First-principles data

Q: What does rSCAN give for LuPtSn2 in #123?
A: The calculated energy gap is 0.00 eV.

Task: estimate the DFT (PBEsol) result for HZO in #115 (ε_biax = -3% in the (001) plane, all other strains zero).
Answer: calculated energy gap 4.25 eV

Q: What does HSEsol give for AlH3 in R-3c (-2.4% biaxial strain in the (0001) plane, other dimensions held)?
A: The calculated energy gap is 3.38 eV.
In experiments on unstrained AlH3 (R-3c), the optical gap is 3.72 eV (powder, UV-vis diffuse reflectance absorption edge).

Q: What does HSE06 hybrid DFT give for magnesium chloride in #51?
A: The calculated energy gap is 5.67 eV.
Experimentally, MgCl2 (R-3m) has a band gap of 9.2 eV.

Task: estimate the HSE06 hybrid DFT result for RuWO5 in #123.
Answer: calculated energy gap 0.00 eV

Task: estimate the DFT (PBE) result for stishovite (silica) (at 3 GPa).
Answer: calculated energy gap 5.18 eV
As measured, SiO2 (P42/mnm) at ambient pressure has an optical gap of 8.75 eV (single crystal, 290 K, optical absorption threshold).

Q: What does BLYP give for LaAgOSe in #109 (at 6 GPa)?
A: The calculated energy gap is 0.57 eV.

Task: estimate the PBE0 result for indium monosulfide in #187.
Answer: calculated energy gap 2.14 eV
As measured, InS (Pnnm) has a band gap of 1.9 eV (single crystal, 300 K, optical measurements).